Calculated properties

Sc$_{4}$IrCuZn$_{2}$ intermetallic in R$\bar{3}$m, No. 166, point defect Y$_{Sc}$ (next to 1 Cu, 3 Ir and 4 Zn), 1 of 16 replaced by DFT-PBEsol (remark: doubtful: the average over energy may be far from the value at the Fermi level itself, and can even change the other way) => density of states N(E) averaged over approximately E$_{F}$ ± 0.4 eV 0.662 states/eV per atom
Al2TaNbN4O2 in P1, Si substituting for N (site 3 of 4), 1 in 12 by SCAN => cell spin magnetic moment 1 μ_B, maximum site-projected spin moment 0.194 μ_B
Fe2CoAl in P4/mmm, (110) surface, 5.8 Å film by EAM (force field) => E$_{surf}$ 1.56 J/m^2
ordered W$_{0.25}$Mo$_{0.75}$Te$_{2}$ in P$\bar{6}$m2, No. 187, neutral point defect Mo$_{Te}$ (site 4 of 4), 36-atom host supercell, chemical potentials taken from the elemental phases by DFT-r2SCAN (remark: doubtful: it includes the strain energy of another functional's geometry) => formation enthalpy 4.23 eV
B2 AlFe, (1 1 0) face, 8.3 Å thick film by MEAM (force field) => E$_{surf}$ 1.67 J/m^2
Ga$_{5}$InSe$_{4}$S$_{2}$ in Cm, No. 8 by PBE+D3(BJ) => calculated direct gap E$_{g}$,dir 0.898 eV
1T-NiTe$_{2}$, (10$\bar{1}$0) face, 10.0 Å thick film by PET-OMat-S (machine-learned potential) => E$_{surf}$ 0.38 J/m^2
WSiC2 in Pmn21, (010) surface, 19.9 Å film by DFT-PBE (remark: doubtful: the cells may differ in a second way, such as a distortion that only some of them made, so their differences needn't come from the stated change) => density of states N(E) averaged over approximately E$_{F}$ ± 0.2 eV 0.656 states/eV per atom
NiClI in R3m, sheet, 2 layers by HSE03 => maximum site-projected spin moment 1.545 μ_B
La$_{4}$CrWO$_{12}$ (lanthanum chromium tungsten oxide) in Amm2, No. 38 by DFT-PBEsol => volume per atom 15.9 Å³/atom
MoW$_{2}$S$_{4}$Se$_{2}$ in Cm, No. 8, 2D slab, 2-layer by rev-vdW-DF2 (remark: doubtful) => ionization potential 5.49 eV
3R-WS$_{2}$ in R3m, No. 160, 2D slab, 1-layer-thick film by HSE06@PBE (remark: doubtful: the step to a band edge, which was taken from another method's bands, may not hold here) => ionization potential 5.95 eV [experiment: WS2 (R3m): ionisation energy = 5.74 eV (film, 1 layer)]
AgSnSe$_{2}$ (silver tin selenide) in R$\bar{3}$m, No. 166, point defect In$_{Sn}$, 1 of 7 replaced by DFT-PBE => substitutional energy -0.18 eV
Pb3S2Se in P-3m1, (11-20) surface, 8.4 Å film by PET-OMat-S (machine-learned potential) => E$_{surf}$ 0.24 J/m^2
CaCoNiAs$_{2}$ (calcium cobalt nickel arsenide) in I$\bar{4}$m2, No. 119, (1 0 0) face, 8.0 Å thick film by WC => density of states N(E) averaged over approximately E$_{F}$ ± 0.2 eV 0.686 states/eV per atom
α-AlLiO$_{2}$, (11$\bar{2}$0) face, 5.7 Å thick film by DFT-PBEsol => ionization potential 6.05 eV